Calculated properties

Formula; Space group; System; Method; Result; expt.
lanthanum vanadium thallium carbide La3V3Tl2C2; P-4m2, tetragonal; -; PBE; enthalpy of formation 0.11 eV per atom; -
1T-iridium ditelluride; -; -0.75% biaxial strain in the (11-20) plane; PBE+D3(BJ); calculated band gap 0.00 eV; unstrained IrTe2 (C2/m): band gap 0 eV (a metal, no gap)